DFT results

| crystal | space group | system | experiment | method | result |
|---|---|---|---|---|---|
| ordered In0.25Ga0.5Al0.25As | Pmm2, no. 25 | - | - | HSE06 hybrid DFT | cell length a 4.085 Å; unit-cell edge length b 4.089 Å; cell parameter along the c axis 11.61 Å; density ρ 4.974 g/cm³; average nearest-neighbor distance ⟨d_NN⟩ 2.488 Å; d_min(As–first shell) 2.464 Å |
| Cd5STe4 | R3m | -1.6% uniaxial strain along [1-100] | - | HSE06 hybrid DFT | cell length a 4.500 Å; cell parameter along the c axis 55.92 Å; density ρ 5.546 g/cm³; average nearest-neighbor distance ⟨d_NN⟩ 2.742 Å; d_min(Cd–first shell) 2.547 Å; distance from Cd to its farthest first-shell neighbor 2.838 Å |
| ScAgTe2 | P-3m1 | - | - | r2SCAN meta-GGA | cell length a 4.214 Å; cell parameter along the c axis 6.900 Å; density ρ 6.387 g/cm³; average nearest-neighbor distance ⟨d_NN⟩ 2.968 Å |
| La-Sc compound La4Sc | R-3m, no. 166 | - | - | r2SCAN meta-GGA | cell length a 3.661 Å; cell parameter along the c axis 44.31 Å; density ρ 5.817 g/cm³; average nearest-neighbor distance ⟨d_NN⟩ 3.527 Å; d_min(La–first shell) 3.437 Å; distance from La to its farthest first-shell neighbor 3.775 Å |
| stannite Cu2ZnGeS4 | I-42m | - | a = 5.34 Å, density = 4.354 g/cm³ (stannite, 300 K, X-ray) | HSE06 hybrid DFT | cell length a 5.308 Å; cell parameter along the c axis 10.73 Å; density ρ 4.321 g/cm³; average nearest-neighbor distance ⟨d_NN⟩ 2.275 Å; mean interatomic distance between copper and its 4 nearest neighbouring atoms 2.310 Å |
| TaWSe3Te | Pm | - | - | r2SCAN+D3(BJ) | cell length a 5.960 Å; unit-cell edge length b 3.439 Å; cell parameter along the c axis 6.882 Å; density ρ 8.960 g/cm³; average nearest-neighbor distance ⟨d_NN⟩ 2.575 Å; mean interatomic distance between tellurium and its 3 nearest neighbouring atoms 2.745 Å |
| ordered Mg0.5Zn0.5S | P3m1, no. 156 | -1.2% biaxial strain in the (0001) plane | - | r2SCAN meta-GGA | cell length a 3.859 Å; cell parameter along the c axis 6.433 Å; density ρ 3.079 g/cm³; average nearest-neighbor distance ⟨d_NN⟩ 2.354 Å; d_min(Zn–first shell) 2.331 Å; distance from Zn to its farthest first-shell neighbor 2.358 Å |
| Li4RaSb2 (lithium radium antimonide) | R-3m, no. 166 | -1% biaxial strain in the (0001) plane | - | HSE06 hybrid DFT | cell length a 4.741 Å; cell parameter along the c axis 26.97 Å; density ρ 4.719 g/cm³; average nearest-neighbor distance ⟨d_NN⟩ 2.907 Å; d_min(Sb–first shell) 2.757 Å; distance from Sb to its farthest first-shell neighbor 3.003 Å |
| Pd3Cu5 | Cmmm | +2.4% uniaxial strain along [001] | - | r2SCAN meta-GGA | cell length a 6.730 Å; unit-cell edge length b 7.788 Å; cell parameter along the c axis 3.932 Å; density ρ 10.27 g/cm³; average nearest-neighbor distance ⟨d_NN⟩ 2.552 Å; d_min(Pd–first shell) 2.531 Å |
| ordered BeS0.5Se0.5 | P-4m2, no. 115 | -0.8% uniaxial strain along [110] | - | r2SCAN meta-GGA | cell length a 3.541 Å; cell parameter along the c axis 5.029 Å; density ρ 3.399 g/cm³; average nearest-neighbor distance ⟨d_NN⟩ 2.153 Å; d_min(Be–first shell) 2.133 Å; distance from Be to its farthest first-shell neighbor 2.211 Å |
| AlInSe2Te | Cm, no. 8 | +1.6% biaxial strain in the (001) plane | - | r2SCAN+D3(BJ) | cell length a 7.031 Å; unit-cell edge length b 3.920 Å; cell parameter along the c axis 9.647 Å; density ρ 5.337 g/cm³; average nearest-neighbor distance ⟨d_NN⟩ 2.615 Å; d_min(Te–first shell) 2.815 Å |
| Cr-Ni compound CrNi4 | I4/m, no. 87 | - | - | r2SCAN meta-GGA | cell length a 5.521 Å; cell parameter along the c axis 3.440 Å; density ρ 9.082 g/cm³; average nearest-neighbor distance ⟨d_NN⟩ 2.438 Å; mean interatomic distance between chromium and its 12 nearest neighbouring atoms 2.452 Å |
| GaTeS | Cmcm, no. 63 | at 4.5 GPa | - | DFT (PBEsol) | cell length a 3.619 Å; unit-cell edge length b 13.26 Å; cell parameter along the c axis 5.281 Å; density ρ 6.013 g/cm³; average nearest-neighbor distance ⟨d_NN⟩ 2.511 Å; average nearest-neighbor distance at the 6-coordinate Ga site 2.609 Å |
| hexagonal GeSb4Te7 | P-3m1 | +2.4% uniaxial strain along [1-100] | unstrained GeSb4Te7 (hexagonal, P-3m1): a = 4.21, c = 23.65 Å; unstrained GeSb4Te7 (trigonal, P-3m1): density = 6.503 g/cm³ (calculated from lattice parameters) | r2SCAN+rVV10 | cell length a 4.342 Å; cell parameter along the c axis 23.82 Å; density ρ 6.296 g/cm³; average nearest-neighbor distance ⟨d_NN⟩ 3.010 Å; d_min(Sb–first shell) 2.996 Å; distance from Sb to its farthest first-shell neighbor 3.185 Å |
| ordered In0.5Ga0.5P0.5As0.5 | R3m, no. 160 | -4.5% biaxial strain in the (0001) plane | - | HSE06 hybrid DFT | cell length a 3.907 Å; cell parameter along the c axis 41.23 Å; density ρ 5.308 g/cm³; average nearest-neighbor distance ⟨d_NN⟩ 2.420 Å; d_min(Ga–first shell) 2.355 Å; distance from Ga to its farthest first-shell neighbor 2.432 Å |
| GaO | Immm | - | - | r2SCAN meta-GGA | cell length a 3.310 Å; unit-cell edge length b 3.948 Å; cell parameter along the c axis 8.243 Å; density ρ 5.286 g/cm³; average nearest-neighbor distance ⟨d_NN⟩ 1.955 Å |
| ordered Hg0.5Zn0.5C2N2S2 | I-4, no. 82 | - | a = 11.08, c = 4.44 Å | r2SCAN meta-GGA | cell length a 11.13 Å; density ρ 2.907 g/cm³; average nearest-neighbor distance ⟨d_NN⟩ 1.457 Å |
| AgCuGeS2Te | Cm, no. 8 | -1.5% biaxial strain in the (010) plane | - | r2SCAN meta-GGA | cell length a 12.79 Å; unit-cell edge length b 4.065 Å; cell parameter along the c axis 5.750 Å; density ρ 5.355 g/cm³; average nearest-neighbor distance ⟨d_NN⟩ 2.346 Å; d_min(Ge–first shell) 2.201 Å |
| HfCoNiSi3 (hafnium cobalt nickel silicide) | R3m, no. 160 | at 2 GPa | - | r2SCAN meta-GGA | cell length a 3.849 Å; cell parameter along the c axis 20.01 Å; density ρ 7.380 g/cm³; average nearest-neighbor distance ⟨d_NN⟩ 2.336 Å; d_min(Co–first shell) 2.322 Å; distance from Co to its farthest first-shell neighbor 2.542 Å |
| Ni-Pt compound NiPt | R-3m, no. 166 | +0.75% biaxial strain in the (10-10) plane | - | r2SCAN meta-GGA | cell length a 2.693 Å; cell parameter along the c axis 12.81 Å; density ρ 15.61 g/cm³; average nearest-neighbor distance ⟨d_NN⟩ 2.644 Å; d_min(Ni–first shell) 2.644 Å; distance from Ni to its farthest first-shell neighbor 2.720 Å |
| ordered Hf0.75Ti0.25Ir | Imm2, no. 44 | -1.5% biaxial strain in the (100) plane | - | r2SCAN meta-GGA | cell length a 6.116 Å; unit-cell edge length b 6.921 Å; cell parameter along the c axis 6.209 Å; density ρ 17.09 g/cm³; average nearest-neighbor distance ⟨d_NN⟩ 2.706 Å; d_min(Hf–first shell) 2.727 Å |
| wurtzite ZnO | P63mc | - | a = 3.249, c = 5.207 Å (wurtzite, 300 K), density = 5.61 g/cm³ (zincite) | r2SCAN meta-GGA | cell length a 3.239 Å; cell parameter along the c axis 5.231 Å; density ρ 5.688 g/cm³; average nearest-neighbor distance ⟨d_NN⟩ 1.975 Å; d_min(O–first shell) 1.975 Å; distance from O to its farthest first-shell neighbor 1.980 Å |
| NaLiZnSe2 | Cm | - | - | DFT (PBEsol) | cell length a 7.114 Å; unit-cell edge length b 4.108 Å; cell parameter along the c axis 7.036 Å; density ρ 4.090 g/cm³; average nearest-neighbor distance ⟨d_NN⟩ 2.549 Å; mean interatomic distance between selenium and its 4 nearest neighbouring atoms 2.508 Å |
| HfTlS2Cl | P21/m, no. 11 | +1.5% uniaxial strain along [010] | - | r2SCAN meta-GGA | cell length a 8.387 Å; unit-cell edge length b 3.754 Å; cell parameter along the c axis 8.839 Å; density ρ 5.970 g/cm³; average nearest-neighbor distance ⟨d_NN⟩ 2.632 Å; d_min(S–first shell) 2.511 Å |
| ordered Hf0.5Ti0.5S2 | Pmn21, no. 31 | - | - | r2SCAN meta-GGA | cell length a 4.929 Å; unit-cell edge length b 5.006 Å; cell parameter along the c axis 10.77 Å; density ρ 4.433 g/cm³; average nearest-neighbor distance ⟨d_NN⟩ 2.362 Å |
| ordered Sn0.875Ge0.125 | Cm, no. 8 | at 6 GPa | - | r2SCAN meta-GGA | cell length a 16.38 Å; unit-cell edge length b 4.393 Å; cell parameter along the c axis 7.608 Å; density ρ 6.181 g/cm³; average nearest-neighbor distance ⟨d_NN⟩ 2.662 Å; d_min(Ge–first shell) 2.600 Å |
| Ba2Nb2O7 (barium niobium oxide) | C2/m, no. 12 | - | - | r2SCAN meta-GGA | cell length a 8.001 Å; unit-cell edge length b 10.50 Å; cell parameter along the c axis 5.454 Å; density ρ 4.234 g/cm³; average nearest-neighbor distance ⟨d_NN⟩ 1.992 Å; conventional-cell β 101.4 degrees |
| BeZn4S5 (beryllium zinc sulfide) | I-4m2, no. 119 | +2.4% biaxial strain in the (001) plane | - | r2SCAN meta-GGA | cell length a 3.816 Å; cell parameter along the c axis 25.91 Å; density ρ 3.793 g/cm³; average nearest-neighbor distance ⟨d_NN⟩ 2.293 Å; d_min(Be–first shell) 2.196 Å; distance from Be to its farthest first-shell neighbor 2.196 Å |
| ordered Sn0.25Ge0.25Si0.5O2 | C2/m, no. 12 | - | - | r2SCAN meta-GGA | cell length a 8.736 Å; unit-cell edge length b 5.745 Å; cell parameter along the c axis 4.397 Å; density ρ 5.652 g/cm³; average nearest-neighbor distance ⟨d_NN⟩ 1.819 Å; conventional-cell β 91.40 degrees |
| PbCs2S2O8 | R-3m, no. 166 | - | - | r2SCAN meta-GGA | cell length a 5.714 Å; cell parameter along the c axis 23.18 Å; density ρ 5.054 g/cm³; average nearest-neighbor distance ⟨d_NN⟩ 1.793 Å |
| Sc2SSe2 | Immm, no. 71 | at 2 GPa | - | r2SCAN meta-GGA | cell length a 3.705 Å; unit-cell edge length b 5.363 Å; cell parameter along the c axis 11.31 Å; density ρ 4.135 g/cm³; average nearest-neighbor distance ⟨d_NN⟩ 2.614 Å; d_min(Sc–first shell) 2.579 Å |
| HBr phase III | Cmc21, no. 36 | at 1 GPa | HBr (Cmc21): a = 6.12, b = 5.44, c = 5.614 Å (diffraction, on the paper's own axes); HBr (cubic, Fm-3m) at ambient pressure: density = 2.78 g/cm³ (100 K) | HSE06+D3 | cell length a 6.146 Å; unit-cell edge length b 5.128 Å; cell parameter along the c axis 5.395 Å; density ρ 3.161 g/cm³; average nearest-neighbor distance ⟨d_NN⟩ 1.443 Å |